| Crystal | Symmetry | System | Method | Remark | Result | observed |
|---|---|---|---|---|---|---|
| TaMo3S8 | Pmm2 | - | GFN1-xTB (tight binding) | doubtful: it relaxed to a cell whose proportions differ from the given one's by over 8%; without LO-TO splitting | highest zone-center phonon frequency 408 cm⁻¹ | - |
| ZrPb<sub>2</sub>GeO<sub>6</sub> | #38 | -1.2% biaxial strain in the (100) plane | PET-MAD-S 1.6 (machine-learned potential) | - | energy relative to the unstrained cell 1.798 meV/atom; mean in-plane stress, positive in tension -1.747 GPa | - |
| beta-MoB<sub>2</sub> | - | - | SevenNet-0 (machine-learned potential) | - | volume 9.2 Å³ per atom | MoB2 (P6/mmm): volume = 8.14 Å³/atom (diffraction) |
| In3AlB2P6 | Cm | - | PBE | - | mean distance from the In site to its 4 nearest neighbours 2.497 Å | - |
| SnZnS<sub>2</sub> (tin zinc sulfide) | #99 | at 2 GPa | rVV10 | doubtful | density of states within about 0.4 eV of the Fermi level 0.204 states/eV per atom | - |
| NiNaF3 | Pm-3m | - | PBE+U | doubtful | bulk modulus 84 GPa | - |
| K<sub>2</sub>CuSb (potassium copper antimonide) | #63 | - | TASK | - | computed smallest direct gap 1.954 eV | - |
| WPtSe4 | - | sheet | PBE | - | formation energy -0.21 eV per atom | - |
| TaNbC<sub>2</sub> (tantalum niobium carbide) | #174 | +0.75% uniaxial strain along [0001] | AM05 | - | density of states within about 0.4 eV of the Fermi level 0.569 states/eV per atom | - |
| HfTi3O8 | Pmmm | - | SevenNet-0 (machine-learned potential) | - | volume 11.2 Å³ per atom | - |
| TaAl | P4/mmm | -1% uniaxial strain along [001] | PET-OMat-S (machine-learned potential) | - | energy relative to the unstrained cell 0.720 meV/atom; uniaxial stress, positive in tension -1.077 GPa | - |
| TaSiGeC | R3m | - | WC | - | density of states at the Fermi level 0.440 states/eV per atom; mean Fermi velocity 5.660 10⁵ m/s | - |
| PtMoS<sub>3</sub>Se | #6 | - | r2SCAN+rVV10 | - | mean distance from the Pt site to its 6 nearest neighbours 2.432 Å | - |
| CdS (cadmium sulfide) | #186 | - | PET-OMat-S (machine-learned potential) | - | volume 26.2 Å³ per atom | CdS (F-43m): volume = 24.81 Å³/atom (diffraction) |
| MgCrO<sub>3</sub> (magnesium chromium oxide) | #221 | - | PBE | - | density of states within about 0.2 eV of the Fermi level 0.726 states/eV per atom; spin polarisation near the Fermi level 99.67 %; largest spin moment on one atom 1.771 μB | - |
| HfTaNb<sub>2</sub>N<sub>4</sub> (hafnium tantalum niobium nitride) | #25 | -1.5% biaxial strain in the (001) plane, other dimensions held | LDA | - | density of states within about 0.2 eV of the Fermi level 0.314 states/eV per atom; mean in-plane stress, positive in tension -13.37 GPa | - |
| BiRuAl2O6 | R3 | at 5 GPa | PBEsol | - | net magnetic moment 0.10 μB per atom | - |
| InNb<sub>2</sub>C MAX phase | - | +1.5% biaxial strain in the (11-20) plane, other dimensions held | r2SCAN | - | computed band gap 0.00 eV | unstrained InNb2C (P63/mmc): band gap = 0 eV (a metal, no gap) |
| Al<sub>3</sub>PAs<sub>2</sub> | #44 | - | PBEsol | - | lattice constant a 3.969 Å; lattice constant b 11.91 Å; lattice constant c 5.613 Å; density 3.277 g/cm³; mean distance to the nearest neighbour 2.403 Å | - |
| B1 LiBr | - | - | PBE | - | volume 20.9 Å³ per atom | volume = 20.81 Å³/atom (diffraction) |
| InVTe4 | P2/m | +1.5% biaxial strain in the (001) plane | PBE+D3(BJ) | - | net magnetic moment 0.14 μB per atom | - |
| Ga<sub>5</sub>AlAs<sub>6</sub> (gallium aluminum arsenide) | #156 | - | GFN1-xTB (tight binding) | - | volume 23.7 Å³ per atom | - |
| bcc V | - | - | PBE | - | elastic constant C44 22.87 GPa; Poisson's ratio (Hill average) 0.411; longitudinal speed of sound in a polycrystal 6.041 km/s; transverse speed of sound in a polycrystal 2.342 km/s; elastic Debye temperature 332.4 K | C44 = 42.5 GPa (single crystal, 293 K, ultrasonic), Poisson's ratio = 0.36 (bcc), longitudinal speed of sound = 6023 m/s (293 K), transverse speed of sound = 2.79 km/s (by ultrasonic measurement, on a polycrystal), Debye temperature = 383 K (A2) |
| 1T-PtSe<sub>2</sub> | - | +2.4% biaxial strain in the (0001) plane | LDA | - | density of states within about 0.2 eV of the Fermi level 0.254 states/eV per atom; energy relative to the unstrained cell 14.23 meV/atom; mean in-plane stress, positive in tension 4.876 GPa | - |
| TaTe<sub>4</sub> (tantalum telluride) | #124 | - | PBE | - | lattice constant a 6.614 Å; lattice constant c 6.916 Å; density 7.590 g/cm³; mean distance to the nearest neighbour 2.894 Å | a = 6.51, c = 6.81 Å (powder X-ray diffraction) |
| FePt<sub>3</sub> intermetallic | #123 | +0.75% biaxial strain in the (001) plane | PBE | - | density of states within about 0.4 eV of the Fermi level 0.950 states/eV per atom; largest spin moment on one atom 3.256 μB | unstrained FePt3 (Pm-3m): ordered moment = 3.3 μB (for Fe) |
| LiRuY2 | Fm-3m | - | MS2 | - | formation energy -0.22 eV per atom | - |
| BVO<sub>4</sub> | #82 | - | PBEsol | - | static dielectric constant 7.3 | - |
| Cd8S7Se | P3m1 | - | PBEsol | - | formation energy -0.61 eV per atom | - |
| TiNiSi<sub>4</sub> (titanium nickel silicide) | #166 | +0.5% uniaxial strain along [11-20] | PBEsol | - | density of states within about 0.2 eV of the Fermi level 0.343 states/eV per atom; energy relative to the unstrained cell 0.184 meV/atom; uniaxial stress, positive in tension 0.778 GPa | - |
| Ti<sub>4</sub>CN<sub>3</sub> | #166 | +1.5% biaxial strain in the (0001) plane | PET-OMAD-S (machine-learned potential) | - | energy relative to the unstrained cell 6.573 meV/atom; mean in-plane stress, positive in tension 7.260 GPa | - |
| Mg<sub>4</sub>ZnO<sub>5</sub> (magnesium zinc oxide) | #87 | +2% biaxial strain in the (001) plane | PBEsol | doubtful | hole mass (harmonic mean over directions) 2.362 m_e | - |